Relaxed structures from a DFT study of Gd on Mg's site in MgAl2O4 (Fd-3m)

They can include metastable forms and reference structures, such as a clean host or a free molecule. Learned potentials proposed many of the starting structures, and made any amorphous part.

A periodic cell (Al24GdMg11O48, charge +1), relaxed in r2SCAN with forces of up to 0.15 eV/Å left:
84
Lattice="-8.0847 -4.0424 4.0424 -4.0424 4.0424 8.0847 -4.0424 8.0847 -4.0424" pbc="T T T"
Al -4.066 6.013 -1.999
O -5.981 6.153 -1.895
O -9.91 3.852 -0.199
O -4.17 6.15 -0.088
O -5.98 7.956 -0.09
Al -2.075 2.045 -0.028
Al -8.029 4.013 -0.025
Al -6.074 6.053 0.009
O -3.944 1.908 0.108
O -6.163 4.143 0.117
O -7.998 5.937 0.12
Mg -7.053 1.008 0.998
Gd -11.116 5.042 1.007
Mg -7.079 9.098 1.006
O -3.942 0.117 1.901
O -10.227 1.941 1.896
O -2.113 1.905 1.9
O -7.991 4.153 1.904
O -6.165 5.942 1.918
Al -10.11 0.014 2.013
Al -2.075 -0.022 2.041
Al -4.042 2.026 2.021
Al -6.063 4.031 2.028
Al -8.032 6.079 2.045
O -8.205 -0.083 2.103
O -5.954 2.126 2.134
O -4.152 3.923 2.134
O -8.173 7.996 2.144
O -12.322 3.851 2.213
O -9.915 6.249 2.207
Mg -5.037 -1.002 3.017
Mg -9.08 3.013 3.042
Mg -5.053 7.073 3.029
O -8.274 -1.829 3.848
O -10.018 -0.082 3.917
O -4.151 2.128 3.931
O -5.952 3.926 3.934
O -9.98 7.995 3.949
Al -8.105 0.051 4.016
Al -6.056 2.015 4.036
Al -4.048 4.038 4.039
O -8.171 6.184 3.951
Al -8.079 8.095 4.044
Al -12.147 4.014 4.094
O -10.218 4.152 4.132
O -12.002 5.938 4.123
Al -10.077 6.079 4.092
O -6.173 8.192 4.148
O -6.179 0.086 4.155
O -7.965 1.915 4.158
O -7.965 10.024 4.157
Mg -7.072 5.042 5.05
Mg -11.117 9.098 5.044
Mg -11.124 1.009 5.068
O -7.965 0.085 5.944
O -6.177 1.914 5.945
O -12.007 4.143 5.961
O -3.923 4.159 5.968
O -10.205 5.941 5.959
Al -12.114 6.053 6.049
O -7.975 8.191 5.95
Al -6.04 0.047 6.082
Al -8.086 2.016 6.066
Al -10.096 4.031 6.059
O -14.017 6.152 6.141
O -5.974 6.189 6.148
O -12.211 7.956 6.143
O -9.988 2.125 6.168
O -8.189 3.926 6.171
Mg -9.106 -1.003 7.085
Mg -5.065 3.021 7.056
Mg -9.093 7.074 7.07
O -8.191 2.128 7.971
O -9.987 3.923 7.97
O -12.211 6.149 7.954
Al -10.101 2.026 8.079
Al -8.082 4.037 8.075
Al -14.121 6.014 8.056
O -10.221 0.117 8.182
O -12.014 1.909 8.178
O -6.153 4.16 8.196
Al -10.081 -0.021 10.048
O -10.221 1.905 10.01
Al -12.149 2.046 10.047

A periodic cell (Al24GdMg11O48, charge -1), relaxed in r2SCAN with forces of up to 0.27 eV/Å left:
84
Lattice="-8.0847 -4.0424 4.0424 -4.0424 4.0424 8.0847 -4.0424 8.0847 -4.0424" pbc="T T T"
Al -4.062 6.028 -2.029
O -6.002 6.132 -1.914
O -9.854 3.795 -0.293
Al -8.028 3.993 -0.07
O -4.176 6.16 -0.122
O -6 7.929 -0.091
Al -6.086 6.052 -0.02
O -3.988 1.922 0.125
Al -2.084 2.081 0.11
O -6.171 4.149 0.096
O -8.012 5.938 0.095
Gd -11.107 5.072 0.893
Mg -7.093 9.14 0.941
Mg -7.082 0.947 1.028
O -4.06 0.059 1.896
O -10.204 1.944 1.868
O -8.004 4.17 1.872
O -6.171 5.957 1.893
Al -4.149 1.983 2.034
Al -6.092 4.048 2.015
Al -8.042 6.111 2.015
Al -10.066 -0.004 2.055
Al -2.148 -0.03 2.056
O -2.36 1.824 2.072
O -6.026 2.144 2.125
O -4.201 3.934 2.096
O -8.132 8.033 2.143
O -8.173 -0.111 2.237
O -12.368 3.853 2.16
O -9.899 6.319 2.177
Mg -5.168 -1.054 3.021
Mg -9.076 3.023 3.019
Mg -5.02 7.057 3.024
O -10.088 0.003 3.909
O -4.234 2.112 3.895
O -5.969 3.969 3.904
O -8.145 6.191 3.932
Al -12.153 4.027 4.03
Al -4.01 4.016 3.969
Al -10.072 6.096 4.038
O -9.925 8.022 3.969
Al -8.044 8.103 4.04
Al -6.078 2.061 4.055
O -10.212 4.165 4.094
O -11.992 5.934 4.076
O -7.932 10.028 4.138
Al -8.121 0.067 4.156
O -6.185 0.137 4.211
O -7.963 1.967 4.182
O -6.127 8.171 4.169
O -8.568 -1.531 4.887
Mg -11.151 9.118 4.983
Mg -11.156 1.049 5.078
Mg -7.012 5.104 5.076
O -3.816 3.972 5.785
O -11.994 4.125 5.911
O -10.191 5.942 5.912
Al -14.058 7.999 5.897
O -7.956 8.194 5.935
O -6.101 2.039 5.951
Al -10.089 4.049 6.026
Al -12.089 6.027 6.007
Al -6.012 0.136 6.115
O -7.863 0.336 6.129
Al -8.024 2.126 6.082
O -9.976 2.17 6.127
O -13.96 6.082 6.094
O -12.144 7.902 6.091
O -8.187 4.002 6.153
O -5.919 6.173 6.278
Mg -9.038 -1.062 6.841
Mg -9.097 7.082 7.046
Mg -4.993 3.148 7.076
O -8.156 2.22 7.936
O -10.016 3.94 7.928
O -12.167 6.107 7.934
O -10.161 0.058 8.023
Al -10.063 1.993 8.004
Al -14.085 6.004 8.023
Al -8.116 4.07 8.084
O -11.981 1.888 8.179
O -6.193 4.185 8.24
O -10.018 1.799 9.817
Al -11.986 1.897 10.171

A periodic cell (Al52GdMg25O104, charge +1), relaxed in r2SCAN with forces of up to 0.20 eV/Å left:
182
Lattice="12.1271 4.0424 0 4.0424 0 12.1271 0 -12.1271 4.0424" pbc="T T T"
Mg 9.076 0.999 1.007
O 1.903 -2.11 1.905
O 9.985 -2.117 1.904
O 4.131 0.121 1.903
O 12.239 0.099 1.911
Al 2.028 -4.043 2.028
Al 8.075 -2.015 2.016
Al 6.061 -0.003 2.028
O 3.933 -4.147 2.133
O 6.163 -1.907 2.133
O 7.963 -0.11 2.136
Al 12.099 1.965 2.05
O 10.185 2.102 2.147
Mg 7.073 -5.044 3.025
Mg 11.102 -1.009 3.033
Mg 3.053 -1.029 3.051
O 11.935 -5.87 3.849
O 6.171 -8.194 3.929
O 3.933 -5.955 3.931
O 2.134 -4.149 3.932
O 10.186 -4.121 3.916
O 7.964 -1.907 3.929
O 6.162 -0.111 3.933
Al 8.081 -8.09 4.035
Al 2.029 -6.059 4.035
Al 10.05 -6.036 4.014
Al 4.047 -4.046 4.048
Al 12.101 -3.986 4.013
Al 6.063 -2.024 4.046
Al 8.075 -0.002 4.049
O 12.001 2.101 3.963
O 1.906 0.117 4.134
Al 10.086 2.004 4.061
O 4.133 -10.22 4.159
O 1.906 -7.99 4.158
O 10.013 -7.967 4.158
O 8.183 -6.176 4.152
O 5.955 -3.936 4.153
O 4.157 -2.14 4.163
O 12.241 -2.118 4.152
O 9.984 0.101 4.16
O 8.182 1.906 4.164
Mg 5.069 -7.058 5.049
Gd 1.007 -11.114 5.053
Mg 9.08 -3.017 5.055
Mg 5.067 1.01 5.072
Mg 13.142 0.996 5.067
O 8.181 -7.974 5.95
O 1.912 -6.159 5.949
O 10.015 -6.182 5.944
O 12.247 -3.95 5.943
O 5.966 -10.214 5.951
O 4.154 -3.936 5.958
O 5.955 -2.134 5.958
O 8.187 0.105 5.96
O 9.987 1.903 5.966
Al 4.1 -10.076 6.091
Al 10.049 -8.112 6.09
Al 2.049 -8.027 6.09
Al 8.083 -6.057 6.068
Al 6.067 -4.043 6.063
Al 4.047 -2.026 6.069
Al 12.122 -2.018 6.069
Al 2.028 -0.006 6.066
Al 10.1 -0.005 6.067
Al 8.08 2.018 6.073
O 3.963 -8.162 6.189
O 6.18 -5.95 6.177
O 7.981 -4.155 6.171
O 2.133 -1.91 6.17
O 10.219 -1.917 6.172
O 3.932 -0.112 6.172
O 12.014 -0.116 6.176
O 2.216 -9.91 6.256
O 11.932 -8.279 6.259
Mg 7.073 -9.093 7.089
Mg 3.038 -5.05 7.081
Mg 11.102 -5.037 7.089
Mg 7.076 -1.018 7.075
O 3.964 -9.978 8.005
O 2.147 -8.164 8.004
O 10.184 -8.211 8.005
O 7.982 -5.953 7.971
O 6.182 -4.154 7.97
O 3.931 -1.91 7.978
O 12.02 -1.915 7.971
O 10.22 -0.116 7.971
Al 2.051 -10.078 8.141
Al 4.061 -8.064 8.104
Al 12.1 -8.113 8.142
Al 6.071 -6.058 8.09
Al 8.089 -4.043 8.082
Al 10.109 -2.023 8.082
Al 4.036 -0.005 8.081
Al 12.128 -0.001 8.082
Al 14.143 2.019 8.079
O 5.965 -7.965 8.207
O 4.162 -6.16 8.204
O 12.248 -6.183 8.174
O 9.995 -3.93 8.195
O 8.2 -2.136 8.186
O 5.949 0.113 8.183
O 14.038 0.111 8.19
O 12.233 1.911 8.19
Mg 9.081 -7.07 9.111
Mg 5.052 -3.044 9.08
Mg 13.136 -3.014 9.109
Mg 9.11 1.014 9.08
O 4.158 -7.961 10.008
O 12.241 -7.974 10.008
O 5.96 -6.164 10.004
O 14.039 -6.175 10.009
O 8.201 -3.939 9.99
O 10.005 -2.135 9.989
Al 6.089 -0.025 10.05
O 4.157 0.118 10.013
O 12.233 0.111 9.992
O 14.029 1.909 9.986
Al 6.067 -8.075 10.116
Al 4.047 -6.052 10.11
Al 12.123 -6.057 10.107
Al 10.108 -4.043 10.102
Al 8.101 -2.035 10.09
Al 14.145 0.004 10.101
Al 12.122 2.02 10.099
O 6.175 -9.989 10.228
O 7.973 -8.195 10.227
O 10.22 -5.954 10.21
O 12.019 -4.154 10.208
O 3.931 -4.139 10.219
O 6.187 -1.937 10.187
O 14.261 -1.898 10.218
O 8.003 -0.122 10.188
O 10.213 2.135 10.214
Mg 3.031 -9.079 11.117
Mg 11.109 -9.1 11.118
Mg 7.084 -5.05 11.115
Mg 11.116 -1.011 11.107
Mg 15.14 3.014 11.098
O 6.257 -0.19 11.933
O 7.972 -9.992 12.027
O 6.176 -8.192 12.028
O 14.258 -8.196 12.018
O 3.927 -5.939 12.015
O 12.016 -5.949 12.009
O 10.22 -4.155 12.009
O 8.004 -1.938 12.003
O 14.257 -0.097 12.015
O 12.018 2.134 12.013
Al 6.069 -10.097 12.129
Al 8.089 -8.078 12.129
Al 10.109 -6.062 12.124
Al 4.035 -4.038 12.122
Al 12.124 -4.035 12.119
Al 6.091 -2.075 12.101
Al 14.142 -2.009 12.123
Al 8.141 -0.025 12.1
O 4.152 -10.216 12.226
O 10.001 -7.972 12.236
O 8.199 -6.167 12.236
O 5.953 -3.942 12.242
O 14.031 -3.918 12.226
O 4.161 -2.107 12.248
O 12.23 -2.122 12.23
O 10.008 0.117 12.238
Mg 5.056 -7.053 13.123
Mg 13.124 -7.076 13.122
Mg 9.11 -3.045 13.139
O 8.205 -7.963 14.034
O 10.001 -6.168 14.037
O 12.226 -3.922 14.028
O 5.944 -10.222 14.059
Al 4.014 -10.077 14.092
Al 10.111 -8.078 14.144
Al 8.091 -6.057 14.145
Al 14.131 -4.022 14.13
O 3.918 -8.162 14.227
O 14.228 -5.936 14.228
O 12.021 -8.194 14.258
O 6.177 -5.952 14.258
Mg 7.093 -9.074 15.138
Al 10.108 -10.097 16.162

A periodic cell (Al24GdMg11O48, charge +1), relaxed in HSE06 with forces of up to 0.19 eV/Å left:
84
Lattice="-8.0847 -4.0424 4.0424 -4.0424 4.0424 8.0847 -4.0424 8.0847 -4.0424" pbc="T T T"
Al -4.071 6.012 -1.995
O -5.986 6.149 -1.895
O -9.904 3.846 -0.206
O -4.168 6.146 -0.085
O -5.984 7.954 -0.085
Al -2.077 2.049 -0.029
Al -8.025 4.009 -0.029
Al -6.071 6.051 0.008
O -3.941 1.909 0.109
O -6.165 4.142 0.117
O -7.996 5.934 0.123
Mg -7.051 1.007 0.998
Gd -11.119 5.05 1.004
Mg -7.08 9.099 1.005
O -3.939 0.115 1.9
O -10.23 1.941 1.893
O -2.115 1.901 1.899
O -7.991 4.154 1.902
O -6.166 5.941 1.916
Al -2.077 -0.026 2.047
Al -4.044 2.025 2.02
Al -6.061 4.031 2.027
Al -8.028 6.083 2.049
O -8.208 -0.079 2.103
O -5.954 2.127 2.136
O -4.152 3.921 2.135
O -8.173 7.999 2.146
O -12.327 3.847 2.217
O -9.908 6.255 2.213
Mg -5.038 -1.003 3.017
Mg -9.08 3.014 3.043
Mg -5.053 7.073 3.03
O -8.279 -1.824 3.843
O -10.019 -0.079 3.914
O -4.153 2.129 3.93
O -5.95 3.927 3.932
Al -8.105 0.052 4.017
Al -6.057 2.018 4.036
Al -4.048 4.038 4.038
O -8.17 6.185 3.953
O -9.976 7.999 3.951
Al -8.077 8.095 4.045
Al -12.152 4.008 4.096
O -10.221 4.154 4.132
O -11.999 5.933 4.126
Al -10.074 6.084 4.093
O -6.172 8.195 4.147
O -6.178 0.089 4.158
O -7.965 1.913 4.157
O -7.962 10.026 4.161
Mg -11.119 9.098 5.042
Mg -11.124 1.007 5.071
Mg -7.072 5.042 5.051
O -7.964 0.089 5.944
O -6.176 1.912 5.946
O -12.005 4.142 5.957
O -3.921 4.162 5.966
O -10.206 5.941 5.955
O -7.975 8.196 5.95
Al -6.039 0.048 6.085
Al -8.086 2.018 6.065
Al -10.094 4.031 6.061
O -14.016 6.15 6.138
Al -12.114 6.051 6.051
O -5.974 6.19 6.148
O -12.208 7.953 6.139
Al -6.069 8.098 6.053
O -9.987 2.127 6.169
O -8.189 3.926 6.171
Mg -9.104 -1.004 7.084
Mg -5.066 3.023 7.057
Mg -9.093 7.072 7.07
O -8.192 2.13 7.969
O -9.988 3.92 7.97
O -12.208 6.147 7.954
Al -10.101 2.025 8.078
Al -8.086 4.039 8.073
Al -14.118 6.011 8.051
O -10.221 0.115 8.182
O -12.014 1.908 8.181
O -6.157 4.162 8.202
Al -10.077 -0.025 10.044
O -10.223 1.901 10.007
Al -12.151 2.05 10.046

A periodic cell (Al24GdMg11O48, net moment 1 μB), relaxed in HSE06 with forces of up to 0.14 eV/Å left:
84
Lattice="-8.0847 -4.0424 4.0424 -4.0424 4.0424 8.0847 -4.0424 8.0847 -4.0424" pbc="T T T"
Al -4.06 6.058 -2.023
O -5.99 6.145 -1.897
O -9.847 3.787 -0.249
O -4.159 6.175 -0.116
O -5.988 7.956 -0.09
Al -2.096 2.028 -0.004
Al -7.994 3.996 -0.048
Al -6.065 6.063 -0.006
O -3.974 1.902 0.114
O -6.147 4.146 0.115
O -7.974 5.929 0.13
Mg -7.055 0.981 1.021
Gd -10.899 5.057 0.999
Mg -7.082 9.112 0.983
O -3.989 0.095 1.921
O -10.206 1.912 1.893
O -2.184 1.902 1.918
O -7.996 4.164 1.897
O -6.149 5.946 1.914
Al -10.106 0.003 2.032
Al -2.102 -0.021 2.035
Al -4.075 2.015 2.029
Al -6.067 4.038 2.027
O -8.194 -0.118 2.141
O -5.977 2.142 2.135
O -4.171 3.929 2.13
Al -7.999 6.111 2.056
O -12.383 3.898 2.153
O -8.14 8.027 2.16
O -9.854 6.31 2.26
Mg -9.095 3.018 3.037
Mg -5.038 7.078 3.026
Mg -5.118 -1.051 3.063
O -8.35 -1.888 3.921
O -10.03 -0.085 3.928
O -4.174 2.145 3.933
O -5.967 3.936 3.932
Al -6.079 2.037 4.045
Al -12.146 4.037 4.04
Al -4.056 4.04 4.037
O -8.14 6.204 3.969
O -9.955 8.026 3.966
Al -8.1 0.005 4.05
O -10.208 4.16 4.146
O -11.985 5.947 4.111
Al -10.056 6.095 4.099
Al -8.063 8.111 4.055
O -6.17 0.165 4.172
O -7.988 1.911 4.167
O -6.152 8.187 4.156
O -7.942 10.027 4.151
Mg -11.126 9.114 5.032
Mg -11.142 1.012 5.054
Mg -7.074 5.04 5.069
O -12.008 4.141 5.931
O -7.958 0.097 5.963
O -6.182 1.942 5.968
Al -10.105 4.029 6.049
O -3.917 4.145 5.967
O -10.198 5.945 5.95
Al -12.105 6.041 6.034
O -7.97 8.213 5.953
Al -6.021 0.076 6.09
Al -8.097 2.018 6.064
O -13.996 6.131 6.118
O -12.185 7.939 6.119
O -10.006 2.12 6.162
O -8.209 3.925 6.171
O -5.983 6.184 6.161
Mg -9.108 -1.028 7.053
Mg -5.063 3.045 7.09
Mg -9.088 7.08 7.059
O -12.173 6.122 7.941
O -8.213 2.122 7.956
O -10.012 3.917 7.952
Al -14.094 5.994 8.048
Al -10.121 2.012 8.058
Al -8.117 4.027 8.084
O -10.23 0.089 8.157
O -12.035 1.895 8.186
O -6.225 4.142 8.198
O -10.213 1.888 9.927
Al -10.063 -0.032 10.024
Al -12.141 2.017 10.1

A periodic cell (Al24GdMg11O48, charge -1), relaxed in HSE06:
84
Lattice="-8.0847 -4.0424 4.0424 -4.0424 4.0424 8.0847 -4.0424 8.0847 -4.0424" pbc="T T T"
Al -4.064 6.031 -2.031
O -6.003 6.133 -1.913
O -9.856 3.797 -0.287
Al -8.028 3.994 -0.067
O -4.178 6.163 -0.122
O -5.999 7.93 -0.09
Al -6.087 6.054 -0.019
O -3.984 1.923 0.123
Al -2.083 2.081 0.103
O -6.173 4.149 0.096
O -8.011 5.937 0.096
Gd -11.112 5.074 0.896
Mg -7.092 9.14 0.944
Mg -7.084 0.949 1.026
O -4.056 0.058 1.894
O -10.207 1.944 1.869
O -8.001 4.168 1.874
O -6.17 5.956 1.894
Al -4.147 1.982 2.033
Al -6.092 4.047 2.016
Al -8.042 6.109 2.016
Al -10.068 -0.003 2.053
Al -2.145 -0.031 2.057
O -2.359 1.822 2.071
O -6.024 2.143 2.125
O -4.201 3.933 2.097
O -8.133 8.031 2.144
O -8.177 -0.11 2.232
O -12.365 3.856 2.161
O -9.901 6.314 2.176
Mg -5.164 -1.054 3.02
Mg -9.076 3.021 3.02
Mg -5.02 7.057 3.027
O -10.092 0.01 3.904
O -4.233 2.111 3.894
O -5.968 3.968 3.903
O -8.145 6.191 3.932
Al -12.151 4.029 4.029
Al -4.009 4.016 3.967
Al -10.071 6.092 4.037
O -9.926 8.019 3.967
Al -8.046 8.102 4.04
Al -6.078 2.059 4.054
O -10.21 4.161 4.098
O -11.99 5.934 4.078
O -7.935 10.029 4.135
Al -8.12 0.064 4.15
O -6.185 0.135 4.211
O -7.963 1.96 4.18
O -6.129 8.174 4.166
O -8.572 -1.528 4.882
Mg -11.15 9.117 4.984
Mg -11.158 1.052 5.078
Mg -7.013 5.103 5.076
O -3.818 3.97 5.78
O -6.099 2.034 5.947
O -11.994 4.125 5.91
O -10.19 5.942 5.911
Al -14.061 8.004 5.9
O -7.957 8.2 5.933
Al -10.088 4.049 6.027
Al -12.089 6.027 6.006
Al -6.012 0.132 6.114
O -7.862 0.335 6.127
Al -8.022 2.125 6.08
O -9.974 2.169 6.129
O -13.96 6.086 6.097
O -12.146 7.901 6.093
O -8.186 4 6.154
O -5.924 6.179 6.274
Mg -9.039 -1.06 6.844
Mg -9.095 7.084 7.044
Mg -4.996 3.147 7.072
O -8.156 2.221 7.934
O -10.014 3.94 7.928
O -12.17 6.11 7.932
O -10.162 0.059 8.027
Al -10.064 1.993 8.003
Al -14.086 6.005 8.028
Al -8.115 4.071 8.084
O -11.983 1.889 8.192
O -6.191 4.186 8.242
O -10.015 1.803 9.813
Al -11.981 1.893 10.189

A periodic cell (Al24GdMg11O48, charge +1), relaxed in DD-RSH-CAM:
84
Lattice="-8.0847 -4.0424 4.0424 -4.0424 4.0424 8.0847 -4.0424 8.0847 -4.0424" pbc="T T T"
Al -4.07 6.013 -1.996
O -5.982 6.152 -1.888
O -9.901 3.843 -0.209
O -4.177 6.149 -0.088
O -5.981 7.948 -0.088
Al -2.077 2.048 -0.03
Al -8.028 4.009 -0.028
Al -6.076 6.05 0.01
O -3.936 1.906 0.111
O -6.172 4.143 0.12
O -7.996 5.932 0.126
Mg -7.054 1.008 0.997
Gd -11.115 5.042 1.007
Mg -7.078 9.097 1.006
O -3.933 0.12 1.897
O -10.23 1.939 1.892
O -2.116 1.901 1.897
O -7.988 4.155 1.902
O -6.173 5.937 1.915
Al -2.077 -0.026 2.045
Al -4.043 2.026 2.021
Al -6.063 4.03 2.028
Al -8.03 6.082 2.05
Al -10.079 8.133 2.044
O -8.212 -0.082 2.104
O -5.949 2.13 2.138
O -4.157 3.919 2.139
O -12.332 3.842 2.222
O -9.905 6.259 2.217
O -8.173 7.997 2.151
Mg -5.035 -1 3.015
Mg -9.077 3.01 3.045
Mg -5.053 7.074 3.03
O -8.283 -1.82 3.839
O -10.018 -0.082 3.91
O -4.156 2.132 3.927
O -5.948 3.921 3.93
O -9.971 7.996 3.95
Al -8.108 0.052 4.014
Al -6.056 2.016 4.035
Al -4.049 4.038 4.039
O -8.172 6.192 3.951
Al -8.077 8.098 4.045
Al -12.15 4.009 4.095
O -10.22 4.155 4.134
O -11.996 5.932 4.126
Al -10.073 6.082 4.092
O -6.181 0.09 4.161
O -7.961 1.906 4.161
O -6.175 8.203 4.15
O -7.96 10.025 4.162
Mg -11.117 9.097 5.044
Mg -11.126 1.008 5.068
Mg -7.072 5.044 5.05
O -7.961 0.09 5.941
O -6.181 1.906 5.942
O -10.207 5.937 5.949
O -7.972 8.203 5.947
O -12.002 4.144 5.951
O -3.92 4.163 5.964
Al -12.113 6.051 6.047
Al -8.087 2.016 6.066
Al -10.095 4.03 6.059
O -14.01 6.152 6.14
O -5.973 6.196 6.149
O -12.21 7.948 6.141
O -9.984 2.129 6.174
O -8.193 3.922 6.174
Mg -9.107 -1 7.087
Mg -5.068 3.019 7.054
Mg -9.093 7.074 7.069
O -12.21 6.149 7.945
O -8.195 2.132 7.966
O -9.983 3.919 7.965
Al -10.101 2.027 8.079
Al -8.083 4.038 8.073
Al -14.118 6.014 8.052
O -10.225 0.12 8.19
O -12.011 1.906 8.186
O -6.158 4.164 8.201
Al -10.077 -0.026 10.046
O -10.225 1.9 10.005
Al -12.152 2.049 10.045
Al -14.153 4.059 10.096

A periodic cell (Al24GdMg11O48, charge -1), relaxed in DD-RSH-CAM:
84
Lattice="-8.0847 -4.0424 4.0424 -4.0424 4.0424 8.0847 -4.0424 8.0847 -4.0424" pbc="T T T"
Al -4.067 6.032 -2.025
O -6.004 6.137 -1.903
O -9.85 3.796 -0.283
Al -8.03 3.993 -0.065
O -4.186 6.165 -0.118
O -6 7.926 -0.092
Al -6.09 6.055 -0.015
O -3.979 1.917 0.126
Al -2.086 2.083 0.101
O -6.181 4.152 0.1
O -8.01 5.932 0.105
Gd -11.123 5.083 0.894
Mg -7.08 0.956 1.023
Mg -7.089 9.136 0.951
O -4.047 0.058 1.888
O -10.212 1.947 1.869
O -7.994 4.166 1.877
O -6.176 5.951 1.894
Al -4.138 1.978 2.035
Al -6.088 4.044 2.018
Al -8.04 6.108 2.023
Al -10.074 0.003 2.054
Al -2.143 -0.031 2.058
O -2.359 1.816 2.064
O -6.01 2.143 2.128
O -4.202 3.928 2.102
O -8.187 -0.103 2.228
O -12.37 3.848 2.177
O -9.89 6.315 2.189
O -8.136 8.029 2.151
Mg -5.155 -1.057 3.011
Mg -9.074 3.019 3.025
Mg -5.025 7.063 3.027
O -10.099 0.016 3.894
O -4.231 2.11 3.889
O -5.963 3.959 3.9
O -8.146 6.199 3.935
Al -12.152 4.025 4.035
Al -4.006 4.011 3.965
Al -10.067 6.093 4.043
O -9.924 8.018 3.963
Al -8.049 8.107 4.042
Al -8.124 0.069 4.147
Al -6.072 2.054 4.054
O -10.21 4.162 4.104
O -11.982 5.926 4.078
O -7.932 10.03 4.143
O -6.188 0.132 4.213
O -7.955 1.955 4.184
O -6.136 8.187 4.169
O -8.59 -1.509 4.873
Mg -11.146 9.115 4.989
Mg -11.159 1.053 5.075
Mg -7.017 5.096 5.075
O -3.817 3.975 5.767
O -6.1 2.025 5.941
O -11.99 4.131 5.907
O -10.194 5.938 5.909
Al -14.063 8.007 5.903
O -7.961 8.21 5.93
Al -10.087 4.047 6.03
Al -12.091 6.03 6.004
Al -6.013 0.127 6.113
O -7.856 0.336 6.119
Al -8.02 2.116 6.082
O -9.973 2.172 6.135
O -13.957 6.094 6.099
O -12.152 7.899 6.096
O -8.188 3.989 6.159
O -5.932 6.189 6.271
Mg -9.042 -1.056 6.839
Mg -9.095 7.084 7.048
Mg -4.995 3.139 7.06
O -8.155 2.218 7.929
O -10.006 3.937 7.926
O -12.174 6.113 7.927
O -10.163 0.062 8.032
Al -10.059 1.992 8.002
Al -14.086 6.011 8.03
Al -8.111 4.065 8.085
O -11.978 1.884 8.181
O -6.19 4.188 8.246
O -10.02 1.803 9.8
Al -11.985 1.895 10.158

A periodic cell (Al24GdMg11O48, net moment 1 μB), relaxed in DD-RSH-CAM with forces of up to 0.13 eV/Å left:
84
Lattice="-8.0847 -4.0424 4.0424 -4.0424 4.0424 8.0847 -4.0424 8.0847 -4.0424" pbc="T T T"
Al -4.067 6.057 -2.018
O -5.995 6.143 -1.889
O -9.837 3.775 -0.259
Al -7.996 3.992 -0.051
O -4.168 6.172 -0.112
O -5.992 7.949 -0.088
Al -2.091 2.03 -0.007
Al -6.071 6.061 -0.004
O -3.965 1.9 0.116
O -6.156 4.145 0.119
O -7.974 5.922 0.138
Mg -7.051 0.983 1.017
Gd -10.887 5.059 0.993
Mg -7.082 9.11 0.986
O -3.982 0.097 1.918
O -10.211 1.913 1.891
O -2.186 1.899 1.914
O -7.996 4.165 1.896
O -6.159 5.941 1.914
Al -10.109 0.007 2.03
Al -2.097 -0.023 2.037
Al -4.071 2.014 2.029
Al -6.068 4.036 2.027
O -8.199 -0.115 2.137
O -5.97 2.144 2.138
O -4.175 3.925 2.133
Al -8 6.113 2.061
O -12.394 3.883 2.169
O -8.14 8.028 2.166
O -9.845 6.319 2.273
Mg -9.095 3.014 3.042
Mg -5.041 7.078 3.026
Mg -5.125 -1.053 3.065
O -8.362 -1.872 3.905
O -10.032 -0.081 3.921
O -4.175 2.149 3.93
O -5.963 3.932 3.929
Al -8.102 0.007 4.045
Al -6.076 2.038 4.046
Al -12.152 4.031 4.044
Al -4.055 4.04 4.036
O -8.141 6.209 3.971
O -9.951 8.028 3.966
O -10.212 4.161 4.149
O -11.981 5.939 4.115
Al -10.054 6.099 4.101
Al -8.063 8.113 4.056
O -6.173 0.177 4.176
O -7.983 1.909 4.171
O -6.156 8.197 4.157
O -7.941 10.024 4.157
Mg -11.126 9.112 5.034
Mg -11.142 1.012 5.056
Mg -7.073 5.042 5.068
O -12.003 4.143 5.928
O -10.2 5.943 5.944
O -7.968 8.219 5.95
O -7.957 0.1 5.958
O -6.183 1.937 5.967
Al -10.103 4.029 6.048
O -3.914 4.15 5.962
Al -12.104 6.04 6.033
Al -6.02 0.076 6.092
Al -8.095 2.019 6.065
O -13.99 6.131 6.115
O -12.185 7.934 6.118
O -10.002 2.124 6.165
O -8.211 3.922 6.174
O -5.985 6.192 6.158
Mg -9.107 -1.029 7.054
Mg -5.063 3.046 7.09
Mg -9.087 7.079 7.06
O -10.004 3.914 7.949
O -12.174 6.12 7.935
O -8.213 2.125 7.951
Al -14.094 5.995 8.046
Al -10.118 2.012 8.057
Al -8.113 4.027 8.084
O -10.232 0.09 8.161
O -12.031 1.892 8.185
O -6.227 4.145 8.202
O -10.216 1.886 9.914
Al -10.062 -0.033 10.023
Al -12.143 2.022 10.096
